Computed values

We ran r2SCAN on Cd₂Si₂P₃Bi (space group C2) and found that its E_f is -0.11 eV atom⁻¹. We ran r2SCAN+rVV10 on CsK₃Pb₄O₆ (space group R3) and found that its me* is 0.52 m0. When NaTlCdTe₂ (space group C2/m) is calculated with rev-vdW-DF2, the calculated minimum direct energy gap is 1.048 eV. We ran optB86b-vdW on Y6Co4NiPd (space group I4/mmm) and found that its calculated VBM–CBM gap is 0.00 eV. We ran HSE06 on InGa2NAs2 (space group Imm2) and found that its E_f is -0.14 eV atom⁻¹. We ran LDA on Lu₃GaInN₅ (space group Imm2) and found that its calculated VBM–CBM gap is 0.63 eV. We ran PBEsol on MgCd₂Hg₂O₅ (space group P1) and found that its Debye temperature derived from elastic moduli is 177.3 K. When Al4NP2As (space group Pmm2) is calculated with HSE06, the calculated VBM–CBM gap is 1.56 eV. We ran PBEsol on MoNi₂P₂ (space group P3̄m1) (remark: doubtful: the average over energy may be far from the value at the Fermi level itself, and can even change the other way) and found that its density of states within about 0.2 eV of the Fermi energy is 0.344 states/eV per atom. We ran r2SCAN on SrNiSiN (space group P4/nmm) and found that its ρ(300 K) is 46.2 μΩ-cm. When Al3NAs2 (space group Imm2) is calculated with PBEsol, the density of states within about 0.2 eV of the Fermi energy is 0.040 states/eV per atom. We ran HISS on InGa₂AsSb₂ (space group P3m1) (-1.5% isotropic strain within the (101̄0) plane) and found that its E(ε) − E(0) is 4.821 meV per atom and its average in-plane stress (tensile positive) is -1.868 GPa. We ran SCAN+rVV10 on Cs₃Rb₅Te₄ (space group Pm) and found that its cell volume per atom is 48.0 Å³/atom. When Ca₄Mg₂Te₅S (space group C2/m) is calculated with r2SCAN, the cell volume per atom is 29.0 Å³/atom. When NbWSi₂C₄ (space group P3m1) is calculated with r2SCAN, the E_f is 0.05 eV atom⁻¹. When NaNbS₂ (space group P6̄m2) is calculated with HSE03, the cell volume per atom is 17.7 Å³/atom. In the lab, NaNbS2 (P63/mmc) shows a volume of 17.81 Å³/atom (diffraction). When NiAu5Pd2 (space group C222) is calculated with vdW-DF-cx, the density of states within about 0.4 eV of the Fermi energy is 0.880 states/eV per atom. We ran PBEsol on SrCrF₆ (space group P312) and found that its Hill shear modulus is 11.70 GPa, its Young's modulus (Voigt–Reuss–Hill average) is 31.56 GPa, its C11 is 40.39 GPa, its C12 is 24.97 GPa, its C13 is 32.39 GPa and its C33 is 72.45 GPa. When Al₂SnSi₃O₁₁ (space group P1) is calculated with HSE06+D3(BJ), the me* is 0.68 m0. We ran PBEsol on Rb₂AcYTeS₃ (space group Pm) and found that its directionally averaged hole effective mass (harmonic mean) is 0.500 m0, its Hill shear modulus is 20.82 GPa, its Young's modulus (Voigt–Reuss–Hill average) is 52.11 GPa, its highest Γ-point phonon frequency of the simulation cell is 239.7 1/cm, its energy relative to the composition-weighted average of Rb₂AcYTe₄ and Rb₂AcYS₄ in their P2/m forms is 14.97 meV per atom and its Hill-averaged Poisson ratio is 0.252. When TiPtS₂Se₂ (space group P3̄m1) (pressurized to 3 GPa) is calculated with r2SCAN+D3(BJ), the cell volume per atom is 18.9 Å³/atom. When MgRh2In (space group Fm-3m) is calculated with HISS, the density of states within about 0.2 eV of the Fermi energy is 0.240 states/eV per atom. When BaIr₂Ru (space group R3m) is calculated with WC, the density of states within about 0.2 eV of the Fermi energy is 1.232 states/eV per atom and the average electron speed at the Fermi level is 2.634 10⁵ m/s. When SrRuIrGa₂ (space group I4̄m2) is calculated with PBEsol+SOC, the calculated VBM–CBM gap is 0.00 eV.